Computed values

## Nb3I7Cl (P3m1)
HSE06 results
computed minimum direct energy gap: 1.12 eV

## Au2SnS3 (Cmc21)
HSE06 results
computed minimum direct energy gap: 2.02 eV
computed SOC-corrected band gap: 1.92 eV
computed minimum direct band gap with spin-orbit coupling: 1.95 eV

## monoclinic Rb2CeNpN4 (P2/m)
r2SCAN results
computed minimum direct energy gap: 1.10 eV
computed SOC-corrected band gap: 0.78 eV

## rhombohedral ordered Cd0.5Zn0.5Se0.5S0.5 (R3m)
GW (G₀W₀@r²SCAN) results
computed minimum direct energy gap: 1.95 eV
Z factor at the valence band edge: 0.77
renormalisation factor Z at the conduction-band minimum: 0.80
computed SOC-corrected band gap: 1.83 eV
computed minimum direct band gap with spin-orbit coupling: 1.83 eV
measured: Cd0.5Zn0.5Se0.5S0.5 (wurtzite, P63mc): band gap 2.45 eV (film, 300 K, optical transmission), band gap 2.43 eV (film, 300 K, optical transmission)

## orthorhombic BaAu2P4 (Fddd)
HSE06 results
computed minimum direct energy gap: 1.09 eV
computed SOC-corrected band gap: 0.74 eV
computed minimum direct band gap with spin-orbit coupling: 1.13 eV

## UP2O8I (C2/m)
HSE06 results
computed minimum direct energy gap: 2.02 eV

## monoclinic NaCdZr2F11 (C2/m)
HSE06 results
computed minimum direct energy gap: 8.31 eV
computed SOC-corrected band gap: 8.26 eV

## hexagonal LuMnO3 (P63cm)
HSE06 results
computed minimum direct energy gap: 2.64 eV
measured: LuMnO3 (P63cm): smallest direct gap 1.5 eV (film, direct Tauc plot)

## rhombohedral AcGaF6 (R-3m)
HSE06 results
computed minimum direct energy gap: 8.61 eV
computed SOC-corrected band gap: 8.61 eV
computed minimum direct band gap with spin-orbit coupling: 8.61 eV

## monoclinic C6H6ClNO2S (Cc)
r²SCAN+rVV10 results
computed minimum direct energy gap: 4.25 eV

## CuInHfSe3 (Cmcm)
HSE06 results
computed minimum direct energy gap: 1.14 eV
computed SOC-corrected band gap: 1.09 eV
computed minimum direct band gap with spin-orbit coupling: 1.12 eV

## orthorhombic In2TiO5 (Pnma)
HSE06 results
computed minimum direct energy gap: 3.72 eV
computed SOC-corrected band gap: 3.69 eV

## monoclinic ordered AuBSe1.5S0.5 (C2)
HSE06 results
computed minimum direct energy gap: 1.83 eV
computed SOC-corrected band gap: 1.76 eV
computed minimum direct band gap with spin-orbit coupling: 1.76 eV

## tetragonal Ac2NHTe (I-4m2)
HSE06 results
computed minimum direct energy gap: 1.74 eV
computed SOC-corrected band gap: 1.39 eV
computed minimum direct band gap with spin-orbit coupling: 1.39 eV

## monoclinic ordered Hg0.5Zn0.5Te (Cm)
HSE06 results
computed minimum direct energy gap: 0.97 eV
computed SOC-corrected band gap: 0.69 eV
computed minimum direct band gap with spin-orbit coupling: 0.69 eV

## Ge (P42/mnm)
r2SCAN results
computed minimum direct energy gap: 1.22 eV

## trigonal Ba2CaH6 (P-3m1)
r2SCAN results
computed minimum direct energy gap: 2.88 eV

## PbTh(PO4)2 (P-1)
HSE06 results
computed minimum direct energy gap: 6.20 eV
computed SOC-corrected band gap: 5.64 eV
computed minimum direct band gap with spin-orbit coupling: 5.69 eV

## monoclinic RbPbAsO4 (P21/m)
HSE06 results
computed minimum direct energy gap: 4.64 eV
computed SOC-corrected band gap: 4.45 eV
computed minimum direct band gap with spin-orbit coupling: 4.45 eV

## triclinic C10H8O5 (P-1)
r²SCAN+rVV10 results
computed minimum direct energy gap: 3.20 eV

## orthorhombic Rb2GeP2 (Ibam)
r²SCAN+rVV10 results
computed minimum direct energy gap: 1.74 eV

## Ga2Al2GeO8 (C2/m)
HSE06 results
computed minimum direct energy gap: 5.14 eV
computed SOC-corrected band gap: 5.13 eV

## LuP3O9 (Cc)
HSE06 results
computed minimum direct energy gap: 7.67 eV
computed SOC-corrected band gap: 7.64 eV
computed minimum direct band gap with spin-orbit coupling: 7.66 eV

## MgHgCd2Se4 (I-42m)
HSE06 results
computed minimum direct energy gap: 1.61 eV
computed SOC-corrected band gap: 1.48 eV
computed minimum direct band gap with spin-orbit coupling: 1.48 eV

## triclinic Ti3BrCl7 (P1)
HSE06 results
computed minimum direct energy gap: 1.55 eV

## monoclinic CsCrAs2O7 (P21/c)
HSE06 results
computed minimum direct energy gap: 4.37 eV

## monoclinic Li2ZnSnTe4 (Pc)
r²SCAN+rVV10 results
computed minimum direct energy gap: 1.53 eV
computed SOC-corrected band gap: 1.11 eV

## rhombohedral BaIn2SnBr6 (R3)
HSE06 results
computed minimum direct energy gap: 2.98 eV
computed SOC-corrected band gap: 2.93 eV
computed minimum direct band gap with spin-orbit coupling: 2.93 eV

## trigonal RbKPuCl6 (P-31c)
HSE06 results
computed minimum direct energy gap: 2.88 eV

## rhombohedral ScTaN2 (R3m)
HSE06 results
computed minimum direct energy gap: 0.67 eV
computed SOC-corrected band gap: 0.29 eV
computed minimum direct band gap with spin-orbit coupling: 0.52 eV

## C15H15Br2NO4 (P-1)
HSE06 results
computed minimum direct energy gap: 4.03 eV
computed SOC-corrected band gap: 4.02 eV

## orthorhombic Eu2BiInO7 (Imma)
HSE06 results
computed minimum direct energy gap: 2.20 eV